GeSb2Se2Te2 (R-3m), (0001) slab, 13.0-Å-thick slab by PBEsol -> calculated smallest direct gap 0.588 eV
SrMg2FeH8 (P-3m1), (10-10) slab, 7.8-Å-thick slab by HSE06 (remark: doubtful) -> calculated smallest direct gap 4.039 eV
GeSiO4 (Cmmm) by PBE0@PBE -> calculated smallest direct gap 6.011 eV
Ga2AlP3 (Imm2), (010) slab, 17.5-Å-thick slab by PBE0@PBE -> calculated smallest direct gap 3.154 eV
TiSiC2 (P3m1), (11-20) slab, 8.0-Å-thick slab by PBE -> calculated smallest direct gap 0.721 eV
r-BN (R3m), sheet, 3 layers by LDA -> calculated smallest direct gap 4.264 eV [expt.: BN (hexagonal (layered), P63/mmc): smallest direct gap 6.42 eV (film, 300 K, photocurrent excitation spectroscopy)]
CdMgTe2 (P3m1) by HSE06@PBE -> calculated smallest direct gap 2.116 eV
zinc metatitanate (Pna21) by HSE06 -> calculated smallest direct gap 4.488 eV [expt.: ZnTiO3 (R-3): band gap 3.06 eV]
rutile GeO2 (P42/mnm), (101) surface, 9.7 Å film by PBE+D3(BJ) -> calculated smallest direct gap 1.585 eV [expt.: bulk GeO2 (rutile, P42/mnm): band gap 4.6 eV]
W2Se3Te (Pmn21) by HSE06@PBE -> calculated smallest direct gap 1.453 eV
wurtzite aluminum antimonide, (11-20) slab, 8.7-Å-thick slab by PBEsol -> calculated smallest direct gap 1.222 eV [expt.: AlSb (F-43m): smallest direct gap 2.22 eV (single crystal, 300 K, p-type, electroreflectance)]
In2GaP3 (Imm2), (100) slab, 4.0-Å-thick slab by LDA -> calculated smallest direct gap 1.763 eV
gold(I) sulfate (Fddd), nanosheet, 1-layer by HSE06 -> calculated smallest direct gap 3.536 eV
B2NP (R3m) by GLLB-SC -> calculated smallest direct gap 1.457 eV
Si3H, nanosheet, chlorine replacing the outermost hydrogen by PBE -> calculated smallest direct gap 1.540 eV
Ge2Si (Cmcm), (001) slab, hydrogen-terminated film, 16.4 Å thick by PBE -> calculated smallest direct gap 0.279 eV